AgS [No. 216] / GGA-PBEsol (remark: without LO-TO splitting) / ω_max(Γ) 216 1/cm
Ba2ZrNbO6 [No. 123] / MACE-MPA-0 (machine-learned potential) / average volume per atom 14.9 Å^3/atom
ordered Mg0.5Zn0.5O [No. 164], +2.4% uniaxial strain along [11-20] / optB86b-vdW+U / E(ε) − E(0) 4.007 meV per atom / uniaxial stress (tension positive) 5.994 GPa
Al2NP [R3m], +2% uniaxial strain along [1-100] / GGA-PBEsol / unit cell dimension a 3.492 Å / cell length c 17.38 Å / ρ 2.722 g/cm3 / average nearest-neighbor distance 2.027 Å / distance from nitrogen to the closest atom in its first coordination shell 1.900 Å / first-shell N bond distance (max.) 2.094 Å
GeZrN2 [No. 187] / GGA-PBEsol / ρ 6.412 g/cm3 / average nearest-neighbor distance 2.279 Å / unit cell dimension a 3.147 Å / cell length c 5.793 Å / mean distance d_avg of the 6 nearest atoms from the Ge site 2.421 Å
MgAl [R-3m], -3% uniaxial strain along [1-100] / MEAM (force field) (remark: without LO-TO splitting) / ω_max(Γ) 293 1/cm
4H-silicon carbide [No. 186] / MACE-MPA-0+D3(BJ) (machine-learned potential) / formation energy from the elements -0.32 eV/atom [observed: formation enthalpy -66.6 kJ/mol (4H)]
t-zirconia / HSE03 / theoretical VBM–CBM gap 5.44 eV [observed: band gap 5.8 eV (tetragonal)]
alpha-sodium cobalt oxide, +2% uniaxial strain along [1-100] / PET-MAD-S 1.6+D3(BJ) (machine-learned potential) / average volume per atom 9.3 Å^3/atom
CuZn3O4 [No. 156], on the lattice of CdZn3O4 / PBE+U+D3(BJ) (remark: doubtful: the run may have ended in a false, metastable or unconverged electronic or spin state) / largest local spin magnetic moment μ_spin 0.003 μ_B
cobalt(II) selenide [No. 194], -2.4% uniaxial strain along [0001] / r²SCAN (remark: doubtful) / avg. Fermi velocity v_F 2.949 10⁵ m/s
WSnSi [Cmcm] / LDA / ρ 11.36 g/cm3 / average nearest-neighbor distance 2.707 Å / unit cell dimension a 4.829 Å / cell length b 8.379 Å / cell length c 4.777 Å / mean distance d_avg of the 10 nearest atoms from the Sn site 2.793 Å
TiWC [No. 156] / GGA-PBEsol / average volume per atom 12.3 Å^3/atom
YGaN2 [No. 156] / PET-OMAD-S (machine-learned potential) / stiffness matrix element C44 10.72 GPa / Poisson's ratio (Hill) 0.409 / polycrystalline P-wave velocity 5.486 km s⁻¹ / transverse sound velocity v_t of the polycrystalline aggregate 2.156 km s⁻¹ / Debye temperature (elastic) 297.8 K
Ti5S8 [C2/m], +2.4% biaxial strain in the (001) plane / r²SCAN / first-shell S bond distance (max.) 2.534 Å / lattice strain perpendicular to the (001) planes -1.089 %
Si5C3 [P-43m], +1.5% biaxial strain in the (001) plane / GGA-PBE / ρ 2.821 g/cm3 / average nearest-neighbor distance 2.011 Å / distance from carbon to the closest atom in its first coordination shell 1.982 Å / first-shell C bond distance (max.) 1.988 Å / lattice strain perpendicular to the (001) planes -1.075 %
ordered PbSe0.6Te0.4 [No. 12], +0.5% biaxial strain in the (001) plane / PET-MAD-S 1.6 (machine-learned potential) / E(ε) − E(0) 0.375 meV per atom / mean in-plane stress σ_∥ (positive = tensile) 0.370 GPa
Sc2In3AlN6 [No. 6] / SevenNet-l3i5 (machine-learned potential) / compression modulus 178 GPa
A15 Ti3Ir, -2.4% uniaxial strain along [111] / r²SCAN / near-Fermi-level density of states (DOS, window half-width ≈ 0.2 eV) 1.139 states/eV per atom / E(ε) − E(0) -1.490 meV per atom / uniaxial stress (tension positive) -0.576 GPa
zincblende gallium phosphide / GGA-PBEsol / average volume per atom 20.1 Å^3/atom [observed: volume 20.24 Å³/atom (diffraction)]
L21 Ni2MnSn / PET-OMat-S (machine-learned potential) / formation energy from the elements -0.20 eV/atom [observed: formation enthalpy -118.8 kJ/mol, or -0.3078 eV/atom (298 K, direct reaction calorimetry)]
HfSiC2 [No. 186], at 5 GPa / PET-OMAD-S (machine-learned potential) / average volume per atom 12.7 Å^3/atom
InScAl2Se6 [Cm] / MACE-MPA-0+D3(BJ) (machine-learned potential) / lowest zone-center optical phonon frequency (negative if imaginary) 39.55 1/cm
zinc-blende BeS [F-43m], +1.5% uniaxial strain along [001], other dimensions held / LDA / E(ε) − E(0) 1.412 meV per atom / uniaxial stress (tension positive) 2.508 GPa